- NbTa7Mo (Imm2): SevenNet-l3i5 (machine-learned potential) bulk modulus 203 GPa
- MnCu2Zn6 (C2/m): PBEsol (remark: not the ground state) cell parameter a 11.04 Å, b 3.772 Å, unit cell dimension c 5.928 Å, ρ_calc 8.143 g/cc, average nearest-neighbor distance 2.574 Å, conventional-cell β 108.4 deg
- orthorhombic AgCNS (Pnnm), V substituting for Ag, 1 in 8: HISS (remark: doubtful) calculated width of the largest electronic gap close to E_F 1.876 eV [lab value: AgCNS (C2/c): band gap 3.4 eV (powder, nanostructure, diffuse reflectance)]
- Ca-Sc-Zn compound CaSc2Zn9 (C2/m), (100)-oriented surface, 12.8 Å film: PBEsol E_surf 1.31 J/m2
- tantalum niobium indium sulfide (Ta2NbIn2S6) (C2), neutral Ta-on-In antisite (TaIn), 33-atom cell, from the pure elements: vdW-DF2 (remark: doubtful: it includes the strain energy of another functional's geometry) formation energy 2.92 eV
- tantalum niobium germanide (TaNb2Ge2) (P4/mbm), (100)-oriented surface, 6.8 Å film: r2SCAN average nearest-neighbor distance 2.627 Å, film thickness (nucleus to nucleus) 5.517 Å, shortest interatomic contact 2.602 Å
- CoNiAs (F-43m): r2SCAN cell parameter a 5.367 Å, ρ_calc 8.273 g/cc, average nearest-neighbor distance 2.324 Å, shortest interatomic contact 2.324 Å
- As3La8Se5 (R-3m), neutral La vacancy defect (VLa) (next to 2 As and 4 Se), 32-atom cell, from the pure elements: r²SCAN+SOC (remark: doubtful: it includes the strain energy of another functional's geometry) formation energy 2.83 eV